Calculated properties

At the DFT-LDA level, orthorhombic GeSi$_2$ (Imm2) (remark: without LO-TO splitting) shows a highest zone-center phonon frequency of 489 cm-1.
At the GGA-PBE level, orthorhombic MgZn$_2$O$_3$ (Imm2) (+2% biaxial strain in the (001) plane) (remark: without LO-TO splitting) shows a highest zone-center phonon frequency of 517 cm-1.
At the PET-OMat-S (machine-learned potential) level, Cu2OSe (C2) (remark: without LO-TO splitting) shows a highest zone-center phonon frequency of 442 cm-1.
According to PET-MAD-S 1.6 (machine-learned potential), orthorhombic ordered In$_{0.5}$Ga$_{0.5}$Te (I222) (-1.5% biaxial strain in the (001) plane) (remark: without LO-TO splitting) has a highest zone-center phonon frequency of 211 cm-1.
At the PBE+D3(BJ) level, Ga2SbAs (P3m1) (remark: without LO-TO splitting) shows a highest zone-center phonon frequency of 250 cm-1.
According to GGA-PBEsol, tetragonal MgTe$_3$ (P$\bar{4}$2$_1$m) (-3% biaxial strain in the (001) plane, other dimensions held) (remark: without LO-TO splitting) has a highest zone-center phonon frequency of 267 cm-1.
At the r²SCAN level, famatinite Ga$_{0.75}$Al$_{0.25}$As (+0.5% biaxial strain in the (100) plane) (remark: without LO-TO splitting) shows a highest zone-center phonon frequency of 360 cm-1.
At the GGA-PBEsol level, tetragonal ordered RbBr$_{0.5}$I$_{0.5}$ (P4/mmm) (remark: without LO-TO splitting) shows a highest zone-center phonon frequency of 95 cm-1.
According to DFT-LDA, BeCo (Pm-3m) (remark: doubtful; without LO-TO splitting) has a highest zone-center phonon frequency of 571 cm-1.
At the PET-OMat-S (machine-learned potential) level, tetragonal KGdIr$_2$Se$_6$ (P4/mmm) (remark: without LO-TO splitting) shows a highest zone-center phonon frequency of 304 cm-1.
According to PBE+D3(BJ), rhombohedral InGaSeTe (R3m) (+1.5% biaxial strain in the (0001) plane) (remark: without LO-TO splitting) has a highest zone-center phonon frequency of 239 cm-1.
According to rev-vdW-DF2, hexagonal BN (P$\bar{6}$m2) (at 1.5 GPa) (remark: without LO-TO splitting) has a highest zone-center phonon frequency of 1353 cm-1. In experiments on BN (hexagonal, P63/mmc) at ambient pressure, the highest zone-centre phonon is 1370 cm⁻¹ (Lorentz oscillator parameters from literature infrared data).
According to SevenNet-0 (machine-learned potential), monoclinic WSiC$_2$ (Cm) (remark: without LO-TO splitting) has a highest zone-center phonon frequency of 743 cm-1.
At the MACE-MPA-0 (machine-learned potential) level, orthorhombic ZrC$_2$O$_6$ (C222) (remark: without LO-TO splitting) shows a highest zone-center phonon frequency of 1166 cm-1.
At the GGA-PBEsol level, orthorhombic PdAuAg$_2$ (Pmm2) (remark: without LO-TO splitting) shows a highest zone-center phonon frequency of 188 cm-1.
At the MACE-MPA-0 (machine-learned potential) level, LaBiFe2O6 (P4/mmm) (remark: without LO-TO splitting) shows a highest zone-center phonon frequency of 601 cm-1.
According to MACE-MPA-0 (machine-learned potential), SnHgSe2 (R-3m) (remark: without LO-TO splitting) has a highest zone-center phonon frequency of 124 cm-1.
At the GGA-PBE level, orthorhombic AlPb$_2$TaO$_6$ (Pmm2) (remark: without LO-TO splitting) shows a highest zone-center phonon frequency of 702 cm-1.
At the PET-MAD-S 1.6 (machine-learned potential) level, tetragonal ZrTa$_2$ (I4/mmm) (+3% uniaxial strain along [001]) (remark: without LO-TO splitting) shows a highest zone-center phonon frequency of 144 cm-1.
At the GGA-PBE level, D03 Fe$_3$Ga (remark: without LO-TO splitting) shows a highest zone-center phonon frequency of 274 cm-1.
According to GGA-PBE, trigonal Au$_2$NaClBr$_2$ (P3m1) (at 2 GPa) (remark: without LO-TO splitting) has a highest zone-center phonon frequency of 168 cm-1.
At the DFT-LDA level, GaAs (remark: without LO-TO splitting) shows a highest zone-center phonon frequency of 272 cm-1. In experiments on it, the highest zone-centre phonon is 267.5 cm⁻¹ (zone-centre TO phonon).
At the GGA-PBEsol level, tetragonal LaCuOS (P4/nmm) (remark: without LO-TO splitting) shows a highest zone-center phonon frequency of 464 cm-1.
At the r2SCAN+rVV10 level, tetragonal ZrSiTe (P4/nmm) (-0.5% biaxial strain in the (100) plane) (remark: without LO-TO splitting) shows a highest zone-center phonon frequency of 343 cm-1.